First-principles data

At the DFT-LDA level, ordered Cd0.5Zn0.5S (space group No. 115) shows a minimum optical phonon frequency ω_min at the Γ point (imaginary modes negative) of 64.32 cm⁻¹, a mean high-frequency relative permittivity of 6.365 and a zero-frequency electronic refractive index (directional average) of 2.523.
According to r2SCAN meta-GGA, wurtzite CdTe (space group No. 186) has a computed energy gap of 1.11 eV. When CdTe (P63mc) is measured, the band gap is 1.47 eV (film, UV-Vis absorption).